Simulation summary

YInN2 in P4/mmm | MACE-MPA-0 (machine-learned potential) | shear modulus (Hill average) 91.48 GPa | Young's modulus (Hill average) 227.6 GPa | elastic constant C11 304.4 GPa | elastic constant C12 67.97 GPa | elastic constant C13 88.39 GPa | elastic constant C33 240.1 GPa
alpha-plumbous oxide | GW (G0W0@PBE) | theoretical smallest direct gap 2.302 eV; vs observed: smallest direct gap 2.84 eV (300 K, optical absorption)
zinc-blende ScN in F-43m | PBE0 | theoretical band gap 4.39 eV; vs observed: ScN (Fm-3m): band gap 0.9 eV
GeHfO8Zr2 in I-4, +1% (001) biaxial strain | HSE06@PBE | theoretical band gap 6.14 eV
Ag2O2Pd in Immm, [010]–[001] shear strain: +1.5% | AM05 | energy relative to the unstrained cell -0.043 meV/atom | shear stress -0.067 GPa
AlGaP2 in P3m1 | MACE-MPA-0 (machine-learned potential) | volume 20.9 Å³/atom
H6MgMnSn2 in Amm2 | PBE | density of states within about 0.2 eV of the Fermi level 0.237 states/eV per atom | spin polarisation near the Fermi level -34.36 %
KMgN2Sc in P-4m2, +1.6% strain applied along the [001] axis | PET-OMAD-S+D3(BJ) (machine-learned potential) (remark: without LO-TO splitting) | highest zone-center phonon frequency 526 cm-1